According to DFT (r2SCAN), Ge₃PtSc₃ (C2/m) has a ΔHf of -1.0 eV per atom. At the HSEsol level, CaNbO₄ (P2₁/c) shows a ΔHf of -2.8 eV per atom. At the DFT (r2SCAN) level, MoP4 (C2/c) shows a ΔHf of -0.4 eV per atom. At the r2SCANh level, CdCu₄Pd₁₅ (P4/mmm) shows a ΔHf of -0.1 eV per atom. According to DFT (r2SCAN), F₈GaLi₅ (Cmmm) has a ΔHf of -3.1 eV per atom. According to r2SCAN+rVV10, Ba₃Bi₂O₈ (R3̄m) has a ΔHf of -2.0 eV per atom. At the DFT (r2SCAN) level, Rh2As (Fm-3m) shows a ΔHf of -0.5 eV per atom. According to r2SCAN+rVV10, Bi₂Pb₅S₈ (C2/m) has a ΔHf of -0.6 eV per atom. At the DFT (r2SCAN) level, TiPt8 (I4/mmm) shows a ΔHf of -0.5 eV per atom. When NaBH4 (Fm-3m) is measured, the formation enthalpy is -188.6 kJ/mol (298 K). According to DFT (r2SCAN), NaBH4 (Pnma) has a ΔHf of -0.4 eV per atom. At the r2SCAN+U level, MnO₆Sm₂Ti (P2₁/c) shows a ΔHf of -3.4 eV per atom. At the r2SCANh level, Cu₂RbS₃ (Cmcm) shows a ΔHf of -0.6 eV per atom. According to DFT (r2SCAN), C₂DyFe (Amm2) has a ΔHf of -0.3 eV per atom. At the r2SCAN+rVV10 level, Ag₂BaCl₆ (Immm) shows a ΔHf of -1.4 eV per atom. At the DFT (r2SCAN) level, Fe₃GaSi₂ (P3̄m1) shows a ΔHf of -0.1 eV per atom. In experiments on O4SrW (I41/a), the formation enthalpy is -1639 kJ/mol (298 K, Barin's thermochemical tables). According to DFT (r2SCAN), scheelite O₄SrW has a ΔHf of -2.9 eV per atom. According to DFT (r2SCAN), GeLu (Cmcm) has a ΔHf of -0.9 eV per atom. At the r2SCAN+rVV10 level, InNaTe₂ (I4/mcm) shows a ΔHf of -0.7 eV per atom. At the DFT (r2SCAN) level, MgO₄Pu (Cmmm) shows a ΔHf of -2.8 eV per atom. At the DFT (r2SCAN) level, CoGa₂Gd (Cmcm) shows a ΔHf of -0.5 eV per atom. At the DFT (r2SCAN) level, Ga₃K (I4̄m2) shows a ΔHf of -0.2 eV per atom. At the DFT (r2SCAN) level, D03 Fe₃Ga shows a ΔHf of -0.1 eV per atom. According to DFT (r2SCAN), Ca₅S₄Se (I4/mmm) has a ΔHf of -2.4 eV per atom. According to DFT (r2SCAN), Ag₂Al₅ (R3̄m) has a ΔHf of 0.0 eV per atom.